| formula | space group | functional | volume [Å³/atom] | experiment |
|---|---|---|---|---|
| Tl2Sn2S5 | C2/c | r2SCAN+rVV10 | 26.0 | volume = 25.97 Å³/atom (diffraction) |